Within optB86b-vdW, rhombohedral AlBAs2 (R3m, #160) is found to have a calculated largest energy gap near the Fermi level of 0.405 eV and a calculated occupied-unoccupied gap of 0.405 eV.
monoclinic Mn3Nb3Li4Te2O16 (Cm, #8) was studied in r²SCAN (remark: not the ground state), where its calculated largest energy gap near the Fermi level equals 0.912 eV and its calculated occupied-unoccupied gap equals 0.912 eV.
CdZn4S5 (Cm) was studied in HSE06@PBE, where its calculated largest energy gap near the Fermi level equals 2.710 eV and its calculated occupied-unoccupied gap equals 2.710 eV. As measured, CdZn4S5 (alloy, F-43m) has a band gap of 3.25 eV (film, 190 nm, optical absorption).
A neutral V(S) center (next to 3 Sn) in trigonal SnHfS4 (P-3m1, #164) (cell size N_atoms = 24) was studied in HSE, where its calculated largest energy gap near the Fermi level equals 1.194 eV and its calculated occupied-unoccupied gap equals 1.194 eV.
A neutral V(Se) center in zinc selenide (cell size N_atoms = 32) was studied in HSE06@PBE, where its calculated largest energy gap near the Fermi level equals 2.500 eV and its calculated occupied-unoccupied gap equals 2.500 eV. Experiment gives undoped ZnSe (sphalerite, F-43m) a band gap of 2.58 eV (at Γ).
Within r²SCAN, a N(O) center (next to 3 La and 1 Lu) in trigonal Lu2Y2La2O9 (P3m1, #156) (1 of 27 replaced) is found to have a calculated largest energy gap near the Fermi level of 3.606 eV and a calculated occupied-unoccupied gap of 0.000 eV.
A Ba(Rb) center (site 1 of 2) in rhombohedral Sn2Rb2O3 (R-3m, #166) (1 of 8 replaced) was studied in HSE, where its calculated largest energy gap near the Fermi level equals 1.311 eV, its calculated occupied-unoccupied gap equals 0.000 eV and its maximum local spin moment equals 0.041 μ_B.
Within r²SCAN, a Pb(In) center (site 1 of 2) in monoclinic In3Sc4N7 (C2/m, #12) (16.7% Pb-doped) is found to have a calculated largest energy gap near the Fermi level of 1.186 eV and a calculated occupied-unoccupied gap of 0.000 eV.
Within GGA-PBE, Sb substituting for Si (site 1 of 2) in SnGe3Si2N8 (Pm) (1 in 4) is found to have a calculated largest energy gap near the Fermi level of 1.493 eV and a calculated occupied-unoccupied gap of 0.000 eV.
A neutral V(O) center (next to 1 Hf and 1 Zr) in tetragonal ordered Hf0.75Zr0.25O2 (I-42m, #121) (cell size N_atoms = 24) was studied in GGA-PBE, where its calculated largest energy gap near the Fermi level equals 2.594 eV and its calculated occupied-unoccupied gap equals 1.137 eV.
Within HSE06@PBE, a Bi(Zn) center (next to 3 S and 1 Se) in rhombohedral ordered ZnS0.5Se0.5 (R3m, #160) (1 of 14 replaced) is found to have a calculated largest energy gap near the Fermi level of 1.642 eV, a calculated occupied-unoccupied gap of 0.851 eV, a total spin moment per cell of 1 μ_B and a maximum local spin moment of 0.234 μ_B.
tetragonal ordered Hf0.25Zr0.75O2 (I-42m, #121) was studied in TPSS, where its calculated largest energy gap near the Fermi level equals 4.365 eV and its calculated occupied-unoccupied gap equals 4.365 eV.
Within HSE, a Bi(Te) center (site 2 of 2) in trigonal Zn3STe2 (P3m1, #156) (12.5% Bi-doped) (remark: doubtful: a missing or small moment may come from starting with too little spin, or none) is found to have a calculated largest energy gap near the Fermi level of 0.470 eV, a calculated occupied-unoccupied gap of 0.000 eV, a total spin moment per cell of 0.000 μ_B and a maximum local spin moment of 0.000 μ_B.
triclinic AlGaO3 (P-1, #2) was studied in PBE0@PBE, where its calculated largest energy gap near the Fermi level equals 5.812 eV and its calculated occupied-unoccupied gap equals 5.812 eV. In the lab, AlGaO3 (alloy, R-3c) shows a band gap of 6.45 eV (film, XPS energy-loss onset).
Within LDA, a neutral As interstitial in GaAs (I-4m2) (under -2% of biaxial strain in the (001) plane, 32-atom cell) is found to have a calculated largest energy gap near the Fermi level of 0.318 eV and a calculated occupied-unoccupied gap of 0.000 eV. In experiments on undoped GaAs (F-43m), the band gap is 1.35 eV (direct).
Pb substituting for In in CuPt-ordered InAlP2 (R3m) (1 in 7) was studied in PBE+D3, where its calculated largest energy gap near the Fermi level equals 0.741 eV and its calculated occupied-unoccupied gap equals 0.000 eV. Measurements on Al0.5In0.5P (alloy, F-43m) find a smallest direct gap of 2.61 eV (film, 6e+17 carriers per cm³, p-type cladding layer in laser structure, photoreflectance).